| Crystal | Symmetry | Case | measured | Theory | Result |
|---|---|---|---|---|---|
| tetragonal YZrGe | P4/nmm | - | - | PET-OMAD-S (machine-learned potential) | lowest optical phonon at the zone centre (negative if imaginary) 102.8 cm⁻¹ |
| tetragonal AgIn2PSe2 | I-4m2 | -0.5% biaxial strain in the (001) plane | - | HSE06 | lowest optical phonon at the zone centre (negative if imaginary) 35.35 cm⁻¹ |
| orthorhombic Pd9AlIn2 | Immm | +2.4% biaxial strain in the (001) plane, other dimensions held | - | PBEsol | lowest optical phonon at the zone centre (negative if imaginary) 55.31 cm⁻¹ |
| tetragonal LiGaO2 | I-42d | - | LiGaO2 (Pna21): electronic permittivity 3.02 (along c, by spectroscopic ellipsometry), refractive index 1.7433 (at 1064 nm, greatest principal value) | r2SCAN | lowest optical phonon at the zone centre (negative if imaginary) 212.3 cm⁻¹; mean electronic relative permittivity 3.129; long-wavelength refractive index (mean over directions) 1.769; birefringence (extraordinary less ordinary index) 0.045 |
| Zn2Sn2SeTe3 | R3m | - | - | r2SCAN | lowest optical phonon at the zone centre (negative if imaginary) -36.65 cm⁻¹ |
| Zn3SSe2 | P31m | - | - | r2SCAN | lowest optical phonon at the zone centre (negative if imaginary) 59.57 cm⁻¹; mean lattice thermal conductivity at 300 K 14.48 W/(m K); lattice thermal conductivity across the c axis at 300 K 14.70 W/(m K); lattice thermal conductivity along the c axis at 300 K 14.04 W/(m K); mean lattice thermal conductivity at 300 K with a single isotope of each element 15.09 W/(m K) |
| monoclinic CdZn2Te3 | Cc | -0.75% biaxial strain in the (001) plane | - | PBEsol | lowest optical phonon at the zone centre (negative if imaginary) 34.79 cm⁻¹ |
| SrCa2F6 | P-31m | - | - | HSE06 | lowest optical phonon at the zone centre (negative if imaginary) 86.38 cm⁻¹ |
| orthorhombic MgLuAlO4 | Imma | +2% uniaxial strain along [010], other dimensions held | - | PBEsol | lowest optical phonon at the zone centre (negative if imaginary) 72.72 cm⁻¹; mean electronic relative permittivity 3.643; long-wavelength refractive index (mean over directions) 1.909 |
| hexagonal MoRu7 | P-6m2 | - | - | PBEsol | lowest optical phonon at the zone centre (negative if imaginary) 66.44 cm⁻¹; resistivity from phonons at 300 K (in the basal plane) 10.59 μΩ cm; resistivity from phonons at 300 K (along c) 14.20 μΩ cm; electron-phonon coupling constant λ 0.591; electrons' mean free path at 300 K 6.064 nm |
| trigonal ZrTiSn2C4 | P3m1 | - | - | r2SCAN | lowest optical phonon at the zone centre (negative if imaginary) 66.10 cm⁻¹ |
| MoPt4 | I4/m | -1% biaxial strain in the (001) plane | - | MEAM (force field) | lowest optical phonon at the zone centre (negative if imaginary) 108.1 cm⁻¹ |